Computed values

Calculations on a neutral oxygen monovacancy (next to 2 Ge and 1 Sn) in SnGe₂SiO₈ (Cmm2) (24-atom cell) with hybrid DFT (HSE06) yield a calculated widest gap near the Fermi level of 2.380 eV and a calculated gap between filled and empty levels of 2.380 eV.

Calculations on In2Al5Ga3Sb10 (Pm) with DFT (PBEsol) yield a density of 4.941 g/cm³, a mean distance to the nearest neighbour of 2.670 Å, a mean distance from Ga to its 4 nearest neighbours of 2.669 Å and a mean distance from Al to its 4 nearest neighbours of 2.680 Å.

Calculations on a tin-on-aluminum substitution (next to 8 Al, 2 W and 2 Zr) in ZrWAl₆ (C2/m) (under +1% of biaxial strain in the (001) plane ({101} on the underlying tetragonal axes), 5.56% Sn) with DFT (r2SCAN) yield a density of states within about 0.4 eV of the Fermi level of 0.264 states/eV per atom.

Calculations on the (110) surface of rock-salt HfC (Fm-3m) (8.2 Å film) with DFT (PBE) yield a surface energy of 3.6 J/m2. When HfC (phase not stated) is measured, the mean surface energy is 2.13 J/m² (1723 K, multiphase equilibrium).

Calculations on Cd₂ZnS₃ (Imm2) with DFT (PBE) yield a calculated widest gap near the Fermi level of 1.235 eV and a calculated gap between filled and empty levels of 1.235 eV.

Calculations on In₃GaP₄ (P4̄3m) with HSE06@PBE yield a calculated band gap of 1.6 eV. Measurements on In0.75Ga0.25P (P63mc) find a band gap of 1.6 eV (nanostructure, 10 K, photoluminescence assigned to band-to-band emission).

Calculations on the (010) surface of RuCoNi (P21/m) (6.4 Å film) with DFT (PBEsol) yield a mean distance to the nearest neighbour of 2.405 Å, a distance between the film's outermost nuclei of 4.963 Å and a shortest distance between two atoms of 2.378 Å.

With DFT (PBE), we obtain for the (001) surface of HfTa2C3 (Immm) (9.6 Å film) a density of states within about 0.2 eV of the Fermi level of 0.360 states/eV per atom.

Calculations on ferroelectric lithium metatantalate with DFT (r2SCAN) yield a highest zone-centre vibration of the computed cell of 917.3 cm⁻¹.

With WC, we obtain for the (112̄0) surface plane of PbSnTe₂ (R3̄m) (9.0 Å film) an electron affinity of 3.8 eV.

With optB88-vdW, we obtain for the (101) surface of TlSe-type InTlTe2 (I4/mcm) (8.1 Å film) (remark: doubtful: the cells may differ in a second way, such as a distortion that only some of them made, so their differences needn't come from the stated change) an ionization potential of 4.5 eV.

With DFT (PBEsol), we obtain for the (0001) surface plane of Fe₃Ni₂ (R3̄m) (4.1 Å film) a magnetic moment of 2.0 μB/atom.

With DFT (PBEsol), we obtain for an arsenic-on-tellurium substitution in wurtzite magnesium telluride (1 in 18) (remark: doubtful) a net spin moment of the cell of 0.255 μB and a largest spin moment on one atom of 0.054 μB.

With DFT-LDA, we obtain for a nanosheet of α-dibismuth triselenide (3 layers) an electron affinity of 5.3 eV.

With MACE-MPA-0+D3(BJ) (machine-learned potential), we obtain for ZrSnS₂Se₂ (Pm) (remark: without LO-TO splitting) a highest zone-center phonon of 305 cm-1.

Calculations on ZnCd₃Ge₂Si₂O₁₂ (P1) with mBJ yield a hole mass (harmonic mean over directions) of 1.998 m_e.

Calculations on diantimony triselenide (Sb₂Se₃) (Pnma) with PET-OMat-S+D3(BJ) (machine-learned potential) yield a volume of 26 Å³/atom. Experiment gives it a volume of 27.09 Å³/atom (diffraction).

With DFT (PBEsol), we obtain for a neutral iron-on-manganese antisite in FeMn (Pm3̄m) (32-atom cell) a density of states within about 0.4 eV of the Fermi level of 1.277 states/eV per atom, a spin polarisation near the Fermi level of 50.10 %, a net spin moment of the cell of 49.71 μB and a largest spin moment on one atom of 2.118 μB.

Calculations on a manganese-on-titanium substitution in ZrTi₂N₃ (P3̄m1) (1 in 8) with PET-OMat-S (machine-learned potential) yield a substitution energy of 3.3 eV.

With DFT (r2SCAN), we obtain for the (001) surface plane of Nb₂W₅ (C2/m) (10.5 Å film) (remark: doubtful: it includes the strain energy of another functional's geometry) a surface energy of 3.5 J/m2.

With DFT (PBE), we obtain for PtAu (P4/mmm) an energy of mixing from Au and Pt in the Fm-3m structure of 78.31 meV/atom.

Calculations on the (100) surface of Ni2GaAs (Pmn21) (5.2 Å film) with DFT (PBE) yield a surface energy of 1.2 J/m2.

Calculations on CoCuO₄ (Cmmm) with MACE-MPA-0 (machine-learned potential) (remark: without LO-TO splitting) yield a highest zone-center phonon of 579 cm-1.

Calculations on a sheet of 3R-MoSe2 (R3m) (1 layer) with PBE+D3(BJ) yield a calculated smallest direct gap of 1.557 eV. In the lab, bulk MoSe2 (P63/mmc) shows a smallest direct gap of 1.55 eV (single crystal, 300 K, A exciton transition energy, exciton binding not added, piezoreflectance).

Calculations on Na2Sr6BiSbO12 (R-3) with PBE+D4 yield a calculated band gap of 2.0 eV.

Calculations on a neutral boron monovacancy (site 1 of 3) in LaB₁₂Pb (P4/mmm) (28-atom cell) with DFT (PBEsol) yield a mean outward shift of the defect site's first shell of neighbours of 0.030 Å and a largest shift of a host atom of 0.234 Å.

With DFT (r2SCAN), we obtain for Ag₄Li₃Zn (Im3̄m) (remark: doubtful) an energy of mixing from AgZn and AgLi in the Pm-3m structure of -29.56 meV/atom.

With DFT (PBE), we obtain for Ru (Fm-3m) a density of states within about 0.2 eV of the Fermi level of 1.113 states/eV per atom and a mean Fermi velocity of 6.641 10⁵ m/s.

With DFT (PBE), we obtain for an antimony-on-germanium substitution (site 1 of 2) in HfZrGe₂O₈ (I4̄) (1 in 4) a calculated widest gap near the Fermi level of 1.929 eV and a calculated gap between filled and empty levels of 0.000 eV.

With DFT (PBE), we obtain for the (010) surface plane of In₂GaAs₂Sb (Imm2) (13.1 Å film) an ionization potential of 4.6 eV.

Calculations on Si substituting for Sb in LaFe4Sb12 (Im-3) (4.17% Si) with DFT (PBE) yield a lattice constant a of 9.155 Å, a mean distance from the doped site to its 2 nearest neighbours of 2.344 Å and a change in volume per atom of -1.120 %.

With SevenNet-l3i5 (machine-learned potential), we obtain for a neutral indium-on-gallium antisite (site 2 of 2) in InGa₂Al₃N₆ (P3m1) (36-atom cell, from the pure elements) a formation energy of 1.5 eV.